First-principles data

Task: estimate the HSE result for PbTiS₃ (No. 62).
Answer: calculated least direct gap 1.25 eV

Q: What does r²SCAN give for YWB₄ (No. 191) (remark: without scattering by electrons; metallic, and in good metals electrons carry most of the heat; the lattice part leaves out scattering by electrons, so may be too high)?
A: The lattice thermal conductivity along a at 300 K by the Boltzmann equation in r2SCAN is 47.48 W/(m K), the lattice thermal conductivity along b at 300 K by the Boltzmann equation in r2SCAN is 47.48 W/(m K), the lattice thermal conductivity along c at 300 K by the Boltzmann equation in r2SCAN is 15.82 W/(m K), the mean lattice thermal conductivity with one isotope of each element at 300 K by the Boltzmann equation in r2SCAN is 41.46 W/(m K) and the lattice thermal conductivity in its best direction at 300 K by the Boltzmann equation in r2SCAN is 47.48 W/(m K).

Q: What does HSE give for K₂Li₄Lu₄O₉ (No. 12)?
A: The calculated band gap is 5.29 eV.

Q: What does r²SCAN give for M-Nb₂O₅ (No. 139)?
A: The volume is 14.2 Å³ per atom.
In the lab, Nb2O5 (I4/mmm) shows a volume of 14.29 Å³/atom (diffraction).